{"formula": "α-Np", "xc": "r²SCAN+SOC", "theoretical band gap [eV]": 0.00, "observed": "band gap = 0 eV (a metal, no gap)"}
{"formula": "Ag₂AuNTe₄", "sg": "P4̄2₁m", "xc": "DFT (PBEsol)", "theoretical band gap [eV]": 0.00}
{"formula": "Nb4VIr5", "sg": "P4/mmm", "case": "(101) surface, 11.2 Å film", "xc": "DFT (PBEsol)", "theoretical band gap [eV]": 0.00}
{"formula": "ordered AgTe₀.₅S₁.₅", "sg": "Cc", "xc": "DD-r²SCANH", "theoretical band gap [eV]": 2.51}
{"formula": "SnTe₅", "case": "thin (100)-oriented layer, approx. thickness 11 Å, Se instead of the outermost Te", "xc": "DFT (PBEsol)", "theoretical band gap [eV]": 0.00}
{"formula": "YZr2N3", "sg": "I4/mmm", "case": "(001) surface, 20.9 Å film", "xc": "DFT (r2SCAN)", "theoretical band gap [eV]": 0.00}
{"formula": "Sn₂S₃", "sg": "P2₁/m", "case": "isolated sheet, 2-layer-thick film", "xc": "BEEF-vdW", "theoretical band gap [eV]": 0.97, "observed": "bulk Sn2S3 (Pnma): band gap = 1.15 eV (powder, optical measurement)"}
{"formula": "ordered NaSe₀.₇₅S₀.₂₅", "sg": "P3m1", "xc": "RS-DDH", "theoretical band gap [eV]": 1.82}
{"formula": "In₂AlP₃", "sg": "Cm", "case": "(010) surface plane, 6.1 Å thick film", "xc": "TASK", "theoretical band gap [eV]": 1.21}
{"formula": "Ga₇FeN", "sg": "I4mm", "xc": "hybrid DFT (HSE06)", "theoretical band gap [eV]": 0.00}
{"formula": "Ge₂Si", "sg": "Cmc2₁", "case": "(110) surface plane, 11.8 Å film with H-terminated surfaces", "xc": "DFT (PBEsol)", "theoretical band gap [eV]": 0.90}
{"formula": "IrSbTe", "sg": "P213", "xc": "HSEsol", "theoretical band gap [eV]": 1.23}
{"formula": "CuGeO₃", "sg": "P2₁/c", "xc": "HISS", "theoretical band gap [eV]": 4.41, "observed": "CuGeO3 (orthorhombic chain germanate, Pmma): band gap = 3.5 eV (optical absorption)"}
{"formula": "HgZnSeTe", "sg": "Pmn2₁", "case": "(110) surface plane, 7.7 Å thick film", "xc": "N12-SX", "theoretical band gap [eV]": 1.98}
{"formula": "CsAuF6", "sg": "R-3m", "case": "(11-20) surface, 8.1 Å film", "xc": "HSE12", "theoretical band gap [eV]": 5.34}
{"formula": "Co₃Al", "sg": "I4/mmm", "xc": "DFT (r2SCAN)", "theoretical band gap [eV]": 0.00}
{"formula": "ScHfNi", "sg": "Pnma", "case": "(001) surface plane, 3.8 Å thick film", "xc": "DFT (PBEsol)", "theoretical band gap [eV]": 0.00}
{"formula": "SrMg₅Te₅Se", "sg": "Cm", "xc": "M11", "theoretical band gap [eV]": 6.41}
{"formula": "Ca₂PbSnO₆", "sg": "P2₁/c", "case": "(010) surface plane, 11.6 Å thick film", "xc": "hybrid DFT (HSE06)", "theoretical band gap [eV]": 2.38}
{"formula": "In2ScAg2Pd", "sg": "I4/mmm", "xc": "LAK", "theoretical band gap [eV]": 0.00}
{"formula": "Zn3CdHgSeTe4", "sg": "Pm", "xc": "hybrid DFT (HSE06)", "theoretical band gap [eV]": 0.83}
{"formula": "ZnGeN₂", "sg": "R3m", "xc": "hybrid DFT (HSE06)", "theoretical band gap [eV]": 0.53, "observed": "ZnGeN2 (Pna21): band gap = 3.3 eV (approximate value)"}
{"formula": "VSnSe₄", "sg": "P1̄", "xc": "HSE06+D3(BJ)", "theoretical band gap [eV]": 0.00}
{"formula": "La₃PdSn₃Ge₂", "sg": "P6̄2m", "case": "(101̄0) surface plane, 6.6 Å thick film", "xc": "DFT (PBEsol)", "theoretical band gap [eV]": 0.00}